formula, symmetry, case, functional, remark, result, observed
Au₃Pd₂La, #44, -, r2SCAN meta-GGA, -, La-site Vzz 0.38 ×10²¹ V/m²; absolute value of the nuclear quadrupole coupling constant of lanthanum 1.87 MHz; highest La NQR frequency 0.397 MHz, -
Ag₂BaO₂, #141, "Ba interstitial (Baᵢ), chemical potentials set by the host's decomposition products", r2SCAN with HSE06 band edges, further charges may be stable, "defect formation energy ΔHD,q (q = +2, EF = EV) -0.70 eV; defect formation energy ΔHD,q (q = +1, EF = EV) 1.81 eV", -
Bi3InO7, C2221, electrons, r2SCAN+SOC, "The undoped crystal's own electrons and holes change the coefficient by 10 μV/K or more up to 10¹⁹ per cm³ at 300 K, up to 10²⁰ at 600 K and up to 10²¹ at 900 K, and the second set's often at heavier doping and lower temperature too. Those values hang on the gap, and on giving electrons and holes the same relaxation time. r2SCAN usually makes a gap too narrow. HSE06 gives these bands a gap of 0.39 eV", Seebeck coefficient at 900 K and a carrier concentration of 1e+19 cm⁻³ -3 μV/K, -
Sn₄Au₂Pd, #166, 197Au nuclear gamma resonance (NGR) spectrum, r2SCAN meta-GGA, -, quadrupole splitting ΔEQ of Au -0.82 mm/s; Au-site Vzz -7.73 ×10²¹ V/m²; Au-site field-gradient asymmetry parameter 0.02, -
trigonal GeSb₂Te₄, -, -, r2SCAN+rVV10, -, Sb-site Vzz 0.48 ×10²¹ V/m²; Sb-site field-gradient asymmetry parameter 0.00, -
AgCa₂Sr, #123, -, r2SCAN meta-GGA, -, DOS at the Fermi level 0.49 per eV per atom, -
In₂Au₂Pd₃, #12, -, r2SCAN meta-GGA, -, Au-site Vzz 8.50 ×10²¹ V/m²; Au-site field-gradient asymmetry parameter 0.00; absolute value of the nuclear quadrupole coupling constant of gold 112 MHz; highest Au NQR frequency 56.2 MHz, -
amorphous Si2N2O, -, Ag on Si's site, HSE06 hybrid DFT, this method missed its lab check in oxides; a learned potential made the glass; only 2 of 6 sites gave a value, spread (1σ) across sites of the vertical defect level above Ev for charge 0 to -1 0.58 eV, -
I4̄3d Sc₄C₃(100) covered by Pca2₁ ZrO₂(100), -, -, r2SCAN+rVV10, -, interface dipole Δ 1.55 eV, -
I4₁/amd TiO₂(112) covered by C2/m Ni₃Sn₄(100), -, -, r2SCAN+rVV10, -, interface dipole Δ -0.99 eV, -
ZnNi₃Mn₂, #123, -, r2SCAN+SOC, -, magnetocrystalline anisotropy energy per unit volume -0.032 MJ/m³; E_MAE -0.0029 meV per magnetic atom, -
GaZn₆Au, #2, -, r2SCAN meta-GGA, -, Au-site Vzz 26.1 ×10²¹ V/m²; Au-site field-gradient asymmetry parameter 0.09; absolute value of the nuclear quadrupole coupling constant of gold 345 MHz; highest Au NQR frequency 173 MHz, -
PtTe₂, #186, -, r2SCAN+rVV10, -, Pt-site Vzz 8.82 ×10²¹ V/m²; Pt-site field-gradient asymmetry parameter 0.00, -
Ir₂Mg₄LaCa, #38, -, r2SCAN meta-GGA, -, La-site field-gradient asymmetry parameter 0.36, -
AlPtPdY, #187, -, r2SCAN meta-GGA, -, Pt-site Vzz 4.21 ×10²¹ V/m²; Pt-site field-gradient asymmetry parameter 0.00, -
LiPb(CO3)2, R-3, -, r2SCAN meta-GGA, -, dNN(C–O) 1.28 angstrom; dNN(Li–O) 2.13 angstrom; dNN(Pb–O) 2.42 angstrom, -
Ga₂ZnRu₄Fe, #123, -, r2SCAN+SOC, -, magnetocrystalline anisotropy energy per unit volume 0.16 MJ/m³; E_MAE 0.11 meV per magnetic atom, -
ScHf2Pt2, P4/mbm, -, r2SCAN meta-GGA, -, absolute value of the nuclear quadrupole coupling constant of hafnium 1347 MHz; highest Hf NQR frequency 285 MHz; Pt-site Vzz 35.5 ×10²¹ V/m²; Pt-site field-gradient asymmetry parameter 0.18, -
monoclinic CuO, -, -, HSE06 hybrid DFT, -, calculated Eg^dir 2.81 eV, -
AuAg₂Ca, #63, 197Au nuclear gamma resonance (NGR) spectrum, r2SCAN meta-GGA, -, quadrupole splitting ΔEQ of Au 1.75 mm/s; Au-site Vzz 16.4 ×10²¹ V/m²; Au-site field-gradient asymmetry parameter 0.16, -
YCo2RhB, P4/mmm, -, r2SCAN+SOC, -, orbital magnetic moment of cobalt with spins along c 0.032 μ_B; orbital magnetic moment of boron with spins along c -0.004 μ_B, -
AuNa₂Sb₂, #12, 197Au nuclear gamma resonance (NGR) spectrum, r2SCAN+rVV10, -, quadrupole splitting ΔEQ of Au 2.04 mm/s; Au-site Vzz 17.8 ×10²¹ V/m²; Au-site field-gradient asymmetry parameter 0.71, -
kesterite ZnCu₂GeSe₄, -, -, GW (G₀W₀@r2SCAN), -, calculated band gap 0.91 eV, "band gap = 1.38 eV (powder, diffuse reflectance)"
Ga₃IrCo₂Zr₃, #189, 193Ir nuclear gamma resonance (NGR) spectrum, r2SCAN meta-GGA, -, quadrupole splitting ΔEQ of Ir 4.78 mm/s; Ir-site Vzz 31.0 ×10²¹ V/m²; Ir-site field-gradient asymmetry parameter 0.00, -